DFT results

## In2GeSiO7 (No. 8)
WC results
average volume per atom: 12.5 Å³ per atom

## RbFePBr (No. 9)
revPBE results
remark: doubtful
average volume per atom: 30.8 Å³ per atom

## Ru3Co6Cu5 (No. 156), under uniaxial strain of +1% in the [0001] direction
PET-OMat-S (machine-learned potential) results
average volume per atom: 12.0 Å³ per atom

## Ti2CoCu (No. 123), under uniaxial strain of -1% in the [100] direction
PBEsol results
average volume per atom: 13.2 Å³ per atom

## SnSi2 (No. 156)
GFN1-xTB (tight binding) results
average volume per atom: 25.3 Å³ per atom

## AlB3N4 (No. 44), pressure: 1.5 GPa
rev-vdW-DF2 results
average volume per atom: 9.7 Å³ per atom

## 3R-NbS2 (No. 160)
GFN1-xTB (tight binding) results
average volume per atom: 16.0 Å³ per atom

## WMoS2Se2 (No. 187), -3.6% biaxial strain parallel to (0001)
GFN1-xTB (tight binding) results
remark: doubtful: it relaxed to a cell whose proportions differ from the given one's by over 8%
average volume per atom: 17.1 Å³ per atom

## LaNbO4 (I41/a)
SevenNet-l3i5 (machine-learned potential) results
average volume per atom: 14.5 Å³ per atom
measured: LaNbO4 (C2/c): volume 13.85 Å³/atom (diffraction)

## BaSiO3 (No. 38), -1% biaxial strain parallel to (001)
MACE-MPA-0 (machine-learned potential) results
average volume per atom: 13.8 Å³ per atom

## Mg2Cd3O5 (No. 44)
optB88-vdW results
average volume per atom: 14.9 Å³ per atom

## Co3NiSi8 (No. 12), under uniaxial strain of -1% in the [010] direction
PET-OMAD-S (machine-learned potential) results
average volume per atom: 12.5 Å³ per atom

## Pb2HfNbO6 (No. 225)
PBEsol results
average volume per atom: 13.6 Å³ per atom

## Ga3Li (No. 221), -2.4% biaxial strain parallel to (111)
LDA results
average volume per atom: 15.1 Å³ per atom

## L12 AuCu3, -0.8% biaxial strain parallel to (001)
PBE results
average volume per atom: 13.5 Å³ per atom
measured: unstrained AuCu3 (Pm-3m): volume 13.08 Å³/atom (diffraction)

## MgZn3O4 (Pmm2), at 10 GPa
SevenNet-l3i5+D3(BJ) (machine-learned potential) results
average volume per atom: 11.3 Å³ per atom

## CdBeSSe (No. 156)
PBE results
average volume per atom: 21.4 Å³ per atom

## SiCO4 (Cmmm), at 2 GPa
PBE+D3(BJ) results
average volume per atom: 7.5 Å³ per atom

## Ba2ScTaO6 (No. 38)
MACE-MPA-0 (machine-learned potential) results
average volume per atom: 14.6 Å³ per atom

## Sc2Ag5Al (No. 166), under uniaxial strain of -3% in the [11-20] direction
MACE-MPA-0 (machine-learned potential) results
average volume per atom: 18.4 Å³ per atom

## cubic CsCaBr3
PET-OMat-S (machine-learned potential) results
average volume per atom: 38.5 Å³ per atom

## HfSiO4 (No. 26)
PBE results
average volume per atom: 17.5 Å³ per atom
measured: HfSiO4 (I41/amd): volume 10.73 Å³/atom (diffraction)

## rutile SnO2
LDA results
average volume per atom: 12.0 Å³ per atom
measured: volume 11.97 Å³/atom (diffraction)

## zinc-blende InBi
MACE-MPA-0 (machine-learned potential) results
average volume per atom: 39.2 Å³ per atom
measured: InBi (P4/nmm): volume 29.88 Å³/atom (diffraction)